Calculated properties

- GeSSe [P3m1]: PBE+D3(BJ) elastic stiffness coefficient c$_{33}$ 34.32 GPa, elastic stiffness coefficient c$_{44}$ 10.58 GPa, VRH Poisson's ratio 0.267
- 1T-TiSe$_2$, -1% biaxial strain in the (0001) plane: PBE+D3(BJ) (0001) out-of-plane strain 0.551 %
- VReS4 [P-6m2]: LDA volume 15.7 Å3/atom
- NbRu$_2$Al [Fm$\bar{3}$m], at 1.5 GPa: PBEsol a-axis lattice constant 6.111 Å, theoretical density 9.374 g/cc, mean nearest-neighbor separation 2.646 Å, shortest bond length from Ru to its first coordination sphere 2.646 Å, largest Ru–ligand distance in the first coordination shell 2.646 Å, relative volume variation -0.584 % [measured: NbRu2Al (Fm-3m) at ambient pressure: a = 6.15 Å (295 K, powder X-ray diffraction)]
- bcc In, -2% uniaxial strain along [111]: SevenNet-l3i5 (machine-learned potential) volume 27.9 Å3/atom [measured: unstrained In (I4/mmm): volume 26.14 Å³/atom (diffraction)]
- ZnGeN$_2$ [R3m]: PBE elastic stiffness coefficient c$_{44}$ 66.97 GPa, VRH Poisson's ratio 0.282, longitudinal sound velocity v$_l$ (polycrystalline) 6.497 km/s, transverse wave speed c$_T$ in a polycrystalline solid 3.580 km/s, Debye temperature Θ$_D$ from the average sound velocity 519.1 K
- ordered In$_{0.5}$Al$_{0.5}$N [Pmc2$_1$]: PBEsol a-axis lattice constant 3.295 Å, b-axis length 5.759 Å, lattice parameter c 5.376 Å, theoretical density 5.528 g/cc, mean nearest-neighbor separation 1.958 Å
- NaGa$_4$ [I4/mmm]: PBE lowest optical phonon frequency at Γ (imaginary shown as negative) 32.51 cm⁻¹